Computed values

Compound & Symmetry & Case & Functional & Result & experimental value \\
\hline
PtIrSi & F-43m & - & PET-OMAD-S (machine-learned potential) & bulk modulus 243 GPa & - \\
CrCo2Ga & Fm-3m & - & DFT (PBEsol) & unit-cell parameter a 5.643 Å & a = 5.765 Å (polycrystal, 295 K, powder X-ray diffraction) \\
NiIrY$_2$ & P2$_1$/m & (100) facet, 5.2-Å-thick slab & DFT (LDA) & density of electronic states g(E) within roughly 0.2 eV on either side of the Fermi level 0.741 states/eV per atom & - \\
D022 Al$_3$Nb & - & lanthanum replacing niobium, 1 out of 9 & HSE12s & density of electronic states g(E) within roughly 0.4 eV on either side of the Fermi level 0.179 states/eV per atom & - \\